Computed values

PET-OMat-S (machine-learned potential) gives AlCdIrRh in F-43m, cubic an atomic volume of 15 Å3/atom.
optPBE-vdW gives AlCdTi6Zn4 in C2/m, monoclinic (remark: doubtful) an atomic volume of 16 Å3/atom.
r2SCAN predicts that GeLa2Ni8Si in Immm, orthorhombic has an atomic volume of 14 Å3/atom.
HSE06 predicts that FeBiTe in P21/c has an atomic volume of 21 Å3/atom.
r2SCAN0 gives zinc-blende BeS in F-43m, cubic an atomic volume of 14 Å3/atom.
r2SCAN+D3(BJ)-ATM gives AgAlS2 in P-4m2, tetragonal (pressure: 1 GPa) an atomic volume of 21 Å3/atom. In the lab, AgAlS2 (P3m1) at ambient pressure shows a volume of 18.14 Å³/atom (diffraction).
r2SCAN+rVV10 gives As2GaIn3PSb in Cm, monoclinic an atomic volume of 27 Å3/atom.
PBEsol gives Ca2CuPt3 in R-3m, rhombohedral an atomic volume of 18 Å3/atom.
r2SCAN gives AuAg2 in C2/m (-1.5% biaxial strain in the (001) plane) an atomic volume of 17 Å3/atom.
r2SCAN predicts that Bi4KRb3Sr4 in I4mm, tetragonal (+1.2% (001) biaxial strain) has an atomic volume of 48 Å3/atom.
TM gives AsB2Sb in P-4m2, tetragonal an atomic volume of 16 Å3/atom.
PBEsol predicts that Pb3SeSn2Te4 in I4mm, tetragonal has an atomic volume of 32 Å3/atom.